DFT results

1. D022 TiAl3 in I4/mmm, Hf substituting for Ti, 1 in 9: PBEsol density of states within about 0.4 eV of the Fermi level 0.430 states/eV per atom
2. Al3InPAs3 in Pm: PBEsol computed widest gap near the Fermi level 1.325 eV, computed gap between filled and empty levels 1.325 eV
3. ordered Rb$_{0.5}$K$_{0.5}$Cl(11$\bar{2}$0) slab in R$\bar{3}$m, 6.8 Å thick film: PBEsol computed band gap 4.11 eV
4. NaInS$_{2}$(11$\bar{2}$0) slab in R$\bar{3}$m, 5.7 Å thick film: PBE (remark: doubtful: it includes the strain energy of another functional's geometry) surface energy 0.53 J/m²
5. SiC (silicon carbide) in I$\bar{4}$m2, boron replacing carbon, 25% B-doped, under +0.5% (001) epitaxial strain: PBE+D3 computed widest gap near the Fermi level 0.982 eV, computed gap between filled and empty levels 0.000 eV; vs lab value: undoped SiC (α (mainly 6H), P63mc): band gap = 2.86 eV (298 K)
6. ordered MgSe$_{0.5}$Te$_{0.5}$ in P$\bar{6}$m2: PBE (remark: doubtful) static dielectric constant 19.4
7. hcp Tc in P63/mmc, (10-10) surface, 9.4 Å film: rev-vdW-DF2 density of states within about 0.2 eV of the Fermi level 1.026 states/eV per atom
8. BiSbSe$_{3}$, titanium replacing bismuth in a sheet, 1 of 4 replaced: PBEsol substitution energy -1.45 eV
9. TaSn$_{2}$S$_{3}$Se$_{3}$, two-dimensional structure: r2SCAN density of states within about 0.4 eV of the Fermi level 0.220 states/eV per atom
10. NbWMoS$_{6}$ in Cm, two-dimensional structure, number of layers: 1: PBE+D3(BJ) cleavage energy 0.59 J/m²
11. HfTi$_{2}$VO$_{8}$ in Cmmm, neutral vacancy on the oxygen sublattice (next to 1 Hf, 1 Ti and 1 V), 24-atom host supercell: PBEsol mean outward shift of the defect site's first shell of neighbours 0.259 Å, largest shift of a host atom 0.343 Å
12. AgF$_{2}$ (silver(II) fluoride) in P2$_{1}$/c: PBE+D3(BJ) lattice constant a 3.744 Å, lattice constant b 5.180 Å, lattice constant c 5.873 Å, density 5.263 g/cm³, mean distance to the nearest neighbour 2.093 Å, β of the conventional cell 126.1 °; vs lab value: AgF2 (orthorhombic, Pbca): density = 5.942 g/cm³
13. LaBi (lanthanum bismuthide), (001) slab, around 10 angstroms thick, outermost lanthanum swapped out for lutetium: LDA (VWN) computed band gap 0.00 eV
14. rutile hafnia(100) slab in P4$_{2}$/mnm, 12.0 Å thick film: HSE06@PBE computed smallest direct gap 5.994 eV; vs lab value: bulk HfO2 (monoclinic, P21/c): smallest direct gap = 5.61 eV (powder, 300 K, diffuse reflectance)
15. h-gallium telluride, two-dimensional structure, 2-layer: r2SCAN+D3(BJ) ionization energy 5.11 eV; vs lab value: GaTe (C2/m): ionisation energy = 4.95 eV
16. Tl$_{2}$O (thallium(I) oxide), nitrogen replacing oxygen in a sheet, 11.1% N substitution: r2SCAN electron affinity 4.06 eV
17. PtTe2, In substituting for Pt in a sheet, 14.3% In: PBEsol work function 4.94 eV
18. AlGaPAs in Pmc2$_{1}$: PBEsol volume 21.5 Å³ per atom
19. Cu3Au-type MnPt$_{3}$(111) slab, 6.8 Å thick film: LDA (VWN) magnetic moment 1.11 μB per atom
20. (010) AlGa2InS6 surface in Cm, monoclinic, d_slab = 5.5 Å: PBEsol mean distance to the nearest neighbour 2.271 Å, distance between the film's outermost nuclei 6.602 Å, shortest distance between two atoms 2.194 Å
21. BaScGeSi, (010) slab, thickness t ≈ 8 Å (ordered-cell indices), Al substitution at the outermost Ge sites: revPBE work function 2.42 eV
22. Li2AuAlAs2 in R3m: MACE-MPA-0 (machine-learned potential) lowest optical phonon at the zone centre (negative if imaginary) 40.91 cm⁻¹
23. NbSi$_{2}$C$_{3}$ in P3m1, neutral carbon-on-silicon antisite (site 1 of 2), 24-atom cell, μ$_{i}$ = μ$_{i}$(pure element): PET-OMAD-S (machine-learned potential) formation energy 3.82 eV
24. 3R-molybdenum disulphide in R3m, two-dimensional structure, number of layers: 1: SCAN computed smallest direct gap 1.863 eV
25. Ga$_{2}$NP(11$\bar{2}$0) slab in P3m1, 3.5 Å thick film: vdW-DF-C09 (remark: doubtful: it includes the strain energy of another functional's geometry) surface energy 0.63 J/m²
26. ordered Al$_{0.25}$Ga$_{0.75}$Sb in P$\bar{4}$3m: PET-MAD-S 1.6+D3(BJ) (machine-learned potential) energy of mixing from AlSb and GaSb in the F-43m structure 4.139 meV/atom
27. alpha-germanium selenide, two-dimensional structure, 2-layer: rev-vdW-DF2 (remark: doubtful) cleavage energy 0.48 J/m²
28. Bi$_{2}$Te$_{2}$S in R3m, two-dimensional structure, 2-layer: LDA (remark: doubtful) electron affinity 3.70 eV
29. ThCo2As2 in P4/nmm, (100) surface, 4.1 Å film: PBEsol ionization energy 4.05 eV
30. HfSnMoS6, Ga substituting for Sn in a sheet, 1 in 4: PBEsol (remark: doubtful) ionization energy 5.56 eV
31. SnSi in Pmma, (100) surface, 10.5 Å film, hydrogen-capped: HSE06 computed smallest direct gap 1.571 eV
32. ordered Sn$_{0.6}$Ge$_{0.4}$ in P4/mbm: WC density of states within about 0.2 eV of the Fermi level 0.489 states/eV per atom